DFT results

## inverse spinel CuGa2O4 (space group Imma)
LDA+U results
maximum spin magnetic moment on a single atom: 0.718 Bohr magnetons

## K₂Sc₂Bi₂Se (space group I4/mmm, tetragonal), V(Se)⁰, 35-atom cell
PBEsol results
electronic DOS in a window of about ±0.4 eV centered on the Fermi energy: 0.353 states/eV per atom

## Ca₂SiS₄ (space group Fddd, orthorhombic), Ag(Ca), 1 in 8
MS0 results
remark: doubtful: it includes the strain energy of another functional's geometry
energy of substitution: 5.43 eV

## RbVO3 (space group Pbcm)
HSE06 results
calculated min. direct gap: 4.655 eV
experiment: band gap = 3.1 eV (powder, 295 K, diffuse reflectance)

## KRbU₂O₆ (space group Fm3̄m, cubic)
PBEsol results
bulk modulus B: 142 GPa

## SrIr₂SnSb (100) surface (space group P4/nmm, tetragonal), 6.6 Å film
HSE06 results
calculated bandgap: 0.00 eV

## Cu3InSe4 (space group I-42m), (100) surface, 5.6 Å film
r2SCAN results
average nearest-neighbor distance: 2.331 Å
slab thickness between the outermost nuclei: 5.274 Å
shortest interatomic distance d_min: 2.248 Å

## Ge₆Si₅C (space group Pm, monoclinic), Si(Ge)⁰ (site 5 of 6), 72-atom cell
r2SCAN results
avg. 1NN radial relaxation around the defect (+ outward, − inward): -0.035 Å
maximum atomic displacement in the host lattice: 0.037 Å

## Co₄Ga₃Ge (110) surface (space group P4/mmm, tetragonal), 6.0 Å film
HSE06 results
remark: doubtful
workfunction: 4.26 eV

## Ag₂SnTe₃ (space group Cc, monoclinic)
MACE-MPA-0 (machine-learned potential) results
bulk modulus B: 33 GPa

## ScInN2 (space group Pmma)
vdW-DF-cx results
me*: 0.35 m₀

## Rb₂CaZn₂Se₄ (space group C2/m, monoclinic)
HISS results
me*: 0.24 m₀

## Ag2InAlTe4 (space group I-4), Au substituting for Ag (site 1 of 2), 1 in 10
rev-vdW-DF2 results
calculated largest energy gap near the Fermi level: 0.401 eV
calculated energy of the lowest unoccupied state relative to the highest occupied state: 0.401 eV

## Ti₂PS₂ (space group R3̄m, rhombohedral), 2D sheet, 3 layers
vdW-DF3-opt2 results
workfunction: 5.80 eV

## PtPd₄Cu₃ (space group Pmma, orthorhombic)
PBEsol results
electronic DOS in a window of about ±0.4 eV centered on the Fermi energy: 0.936 states/eV per atom

## KHTe (space group P1, triclinic)
SevenNet-0 (machine-learned potential) results
remark: doubtful
Hill-averaged shear modulus GH: 5.70 GPa
Hill Young's modulus EH: 15.20 GPa
Poisson's ratio (Hill): 0.334

## Na₄Li₄HfSnO₈ (space group P1̄, triclinic)
r2SCAN results
remark: doubtful
directionally averaged hole effective mass (harmonic mean): 1.568 m₀

## Ag₃SnSe₃ (space group R3̄, rhombohedral), Ga(Sn), 1 in 4
r²SCAN+SOC results
remark: doubtful: it includes the strain energy of another functional's geometry
energy of substitution: 0.00 eV

## Ti₂Ir₂In (space group P4/mbm, tetragonal), V(Ir)⁰, 40-atom cell, from the pure elements
PET-OMat-S (machine-learned potential) results
ΔEf: 2.03 eV

## ordered Ta₀.₅Nb₀.₅Ge₂ (space group C2/m, monoclinic)
HSE06 results
remark: doubtful: it includes the strain energy of another functional's geometry
E_form: -0.27 eV atom⁻¹

## ZrFeRhGa (space group F-43m), (110) surface, 8.6 Å film
LDA results
remark: doubtful: it includes the strain energy of another functional's geometry
surface energy per unit area: 2.41 J m⁻²

## Mn2Fe5Co (space group R3m), (11-20) surface, 6.0 Å film
MEAM (force field) results
surface energy per unit area: 2.10 J m⁻²

## Sc₂Rh₅AlB₂ (space group P4/mbm, tetragonal), V(Sc)⁰, 40-atom cell, from the pure elements
PET-OMat-S (machine-learned potential) results
ΔEf: 3.57 eV

## LiScTl₂F₆ (space group Fm3̄m, cubic), O(F), 1 in 18
r²SCAN+rVV10 results
total spin magnetic moment of the cell: 1 Bohr magnetons
maximum spin magnetic moment on a single atom: 0.700 Bohr magnetons

## ScIn₃GaN₅ (space group Imm2, orthorhombic)
PBEsol results
mean atomic volume: 14.3 Å³ per atom

## NaSe (space group P6₃/mmc, hexagonal)
mTASK results
me*: 0.51 m₀

## In₃GaSe₃S, S(In)⁰ (next to 1 Ga and 3 Se) in a sheet, 32-atom cell, from the pure elements
r2SCAN results
ΔEf: 2.62 eV

## Mn₂CrGeN (space group I4/mcm, tetragonal)
r2SCAN results
remark: doubtful
mean atomic volume: 11.9 Å³ per atom

## Rb₂NaP (space group P6₃/mmc, hexagonal), V(Na)⁰, 32-atom cell
r2SCAN results
avg. 1NN radial relaxation around the defect (+ outward, − inward): 0.174 Å
maximum atomic displacement in the host lattice: 0.252 Å

## La₂Sc₂Ge₂N (space group I4/mmm, tetragonal), V(Sc)⁰, 35-atom cell
r2SCAN results
avg. 1NN radial relaxation around the defect (+ outward, − inward): 0.128 Å
maximum atomic displacement in the host lattice: 0.214 Å

## La₂Pd₄AuSb₃ (space group C222, orthorhombic), Pt(Pd) (site 2 of 3), 1 in 12
HSE06 results
remark: doubtful: it includes the strain energy of another functional's geometry
energy of substitution: 0.10 eV

## Sc₆C₂Bi₃ (101) surface (space group I4/mmm, tetragonal), 13.0 Å film
r2SCAN results
electronic DOS in a window of about ±0.2 eV centered on the Fermi energy: 0.462 states/eV per atom